Calculated properties

HSE06+D3(BJ) gives TiNb$_{3}$S$_{4}$Se$_{4}$ in P3m1 (external pressure of 6 GPa) a DOS near E$_{F}$ (about ±0.4 eV) of 0.217 states/eV per atom, a spin polarization ratio near the Fermi energy of -45.79 % and a maximum local spin moment of 0.525 μ_B.
EAM (force field) gives theta-Al$_{2}$Cu in I4/mcm (ε = -2.25% along [100], all other strain components zero) a strain energy of 5.009 meV/atom and an applied uniaxial stress (σ > 0 for tension) of -4.848 GPa.
SG4 gives C18H8N4O2 in C2/m (remark: doubtful) a m$_{e}$* of 1.64 mₑ.
rev-vdW-DF2 gives Sc3Cu4 in I4/mmm a DOS near E$_{F}$ (about ±0.2 eV) of 0.700 states/eV per atom, a spin polarization ratio near the Fermi energy of 35.16 % and a maximum local spin moment of 0.264 μ_B.
HSE06@PBE predicts that RbYS$_{2}$ in R$\bar{3}$m (strained +1.2% in shear between [11$\bar{2}$0] and [0001]) has a calculated band gap of 3.4 eV. Measurements on RbYS2 (R-3m) find a band gap of 4.04 eV (doped, band edge in photoluminescence excitation).
DFT-r2SCAN gives cubic K$_{3}$AlF$_{6}$ (-2% (001) biaxial strain) a mean atomic volume of 15 Å^3/atom.
vdW-DF2 gives bcc P a calculated band gap of 0.0 eV. Experiment gives P (black phosphorus (orthorhombic), Cmce) a band gap of 0.33 eV (4.4 K, scanning tunneling spectroscopy).
DFT-r2SCAN predicts that RuRh8 in I4/mmm (-1% biaxial strain in the (001) plane) has a DOS near E$_{F}$ (about ±0.2 eV) of 1.065 states/eV per atom, a strain energy of 4.585 meV/atom and an average in-plane stress (tensile positive) of -5.123 GPa.
DFT-r2SCAN predicts that Hf$_{2}$Ti$_{2}$In in Pmmm has a lattice parameter along the a axis of 3.207 Å, a b-axis length of 4.058 Å, a lattice parameter c of 15.47 Å, a theoretical density of 9.365 g/cc, an average nearest-neighbor distance of 2.964 Å and a minimum first-shell distance around Hf of 2.927 Å.
MACE-MPA-0 (machine-learned potential) predicts that HfCo$_{4}$Ge$_{6}$ in I$\bar{4}$2m has a lowest zone-center optical phonon frequency (negative if imaginary) of 59.28 1/cm.
DFT-PBEsol gives alpha-TeO$_{2}$ in P4$_{1}$2$_{1}$2 ((001) in-plane biaxial strain of +3%, no out-of-plane cell relaxation) a strong optical absorption onset E$_{onset}$ at 10 μm⁻¹ of 3.057 eV, a spectral reflectance at 589 nm of 21.71 %, a refractive index at 589 nm of 2.745, an extinction coefficient k at 589 nm of 0.000, a refractive index at 193 nm of 1.949 and an extinction coefficient k at 193 nm of 1.590. As measured, unstrained TeO2 (P41212) has a refractive index of 2.26 (at 633 nm).
DFT (LDA) predicts that RbLiHgTe2 in I-4m2 has a mean atomic volume of 29 Å^3/atom.
MS2 gives D022 VPt3 in I4/mmm a magnetization M of 0.3 μB per atom. Experiment gives it a saturation moment per atom of 0.025 μB (4.2 K, high-field magnetization to 150 kOe).
DFT-HSE06 gives PtCuF$_{4}$ in Immm (+3% strain applied along the [100] axis) (remark: doubtful: the k-mesh, or the interpolation on it, may be too coarse) a magnetization M of 0.1 μB per atom.
MACE-MPA-0 (machine-learned potential) gives CoZnAl2 in Cmcm a Hill-averaged shear modulus G$_{H}$ of 53.50 GPa, a Hill-averaged Young's modulus of 138.0 GPa, a Poisson's ratio from the Hill-averaged bulk and shear moduli of 0.290, a v$_{L}$ (polycrystal) of 5.807 km s⁻¹, a v$_{t}$ (polycrystal) of 3.160 km s⁻¹ and a Debye characteristic temperature from elastic data of 437.4 K.
DFT-HSE06 predicts that rock salt CoO (remark: not the ground state; doubtful: the run may have ended in a false, metastable or unconverged electronic or spin state) has a calculated band gap of 0.0 eV.